crystal, space group, method, mean atomic volume [A^3/atom], experimental value
As1 O6 Sn1 Ta1, P312, LDA+U, 11.6, -
Cs1 Na2 S2 Sb1 Se2, Fmm2, GGA-PBEsol, 30.2, -
SiO2, P21/c, r²SCAN+rVV10, 13.3, SiO2 (P3221): volume 12.56 Å³/atom (diffraction)
C1 Ge2 Pb2 Sn1, I-4m2, GAM, 29.2, -